Simulation summary

r²SCAN predicts that hexagonal perovskite CsMgCl3 has a theoretical band gap of 5.89 eV. Experiment gives CsMgCl3 (P63/mmc) a band gap of 8.5 eV.
HSE06@PBE gives MgZnSiO4 (Imma) a theoretical band gap of 4.89 eV.